Simulation summary

monoclinic Fe4Ni (C2/m) was studied in PET-OMat-S (machine-learned potential) (remark: without LO-TO splitting), where its maximum zone-center phonon frequency (no LO-TO splitting) equals 292 1/cm.
A two-dimensional (2D) nanosheet of monoclinic ordered In0.5Ga0.5Se (Pm) (2-layer) was studied in PBE+D3(BJ), where its avg. NN distance r_NN equals 2.531 Å, its out-of-plane distance between the outermost atoms equals 13.39 Å and its average interlayer distance d equals 8.166 Å.
Within PBEsol, a (11-20)-oriented slab of ordered Cs0.5K0.5Br (ca. 7 Å thick, outermost cesium exchanged for thallium) is found to have a calculated band gap of 3.37 eV.
orthorhombic ordered Sc0.6Ga0.4N (Immm) was studied in r2SCAN, where its average volume per atom equals 10.6 Å³ per atom.
Within PBE0@PBE, PTaO2Se2 (Pm) is found to have a calculated band gap of 3.09 eV.
Within PBEsol, cubic ordered Hf0.75Zr0.25C (Pm-3m) is found to have a ρ of 11.35 g/cm³, an avg. NN distance r_NN of 2.311 Å, an a-axis length of 4.622 Å, a Zr–neighbour distance averaged over the 6 closest atoms of 2.311 Å and a Hf–neighbour distance averaged over the 6 closest atoms of 2.311 Å.
Within PBE+D3(BJ), iodine on the sulfur site (I_S) in hexagonal SbTaS2Se2 (P-6m2) (x_I = 25%) is found to have an a-axis length of 3.515 Å, a lattice parameter c of 12.93 Å, an average bond length at the dopant site (3 nearest neighbors) of 3.238 Å and a per-atom volume change ΔV/V_0 of 5.718 %.
A neutral native chlorine interstitial (Cl_i) in orthorhombic lithium chloride (Immm) (in-plane strain: +1.6% biaxial, plane: (110), cell size: 32 atoms, μ_Cl at the Cl-rich limit) was studied in PBE (remark: doubtful: it includes the strain energy of another functional's geometry), where its formation energy E_f equals 2.75 eV.
monoclinic Ni3Sn4 (C2/m) was studied in PBEsol, where its average volume per atom equals 17.4 Å³ per atom. As measured, it has a volume of 17.86 Å³/atom (diffraction).
Iron on the iridium site (Fe_Ir) in rutile-type iridium oxide (sublattice concentration 1/8) was studied in PBEsol (remark: doubtful), where its substitution energy equals -1.36 eV.
Within HSE06@PBE, the (11-20) surface of Cd2SeTe (P3m1) (4.4 Å film) is found to have an E_vac − E_CBM of 3.31 eV.
The (110) surface of Fe2PtPd (P4/mmm) (7.7 Å film) was studied in PBE, where its magnetic moment equals 1.72 μ_B/atom.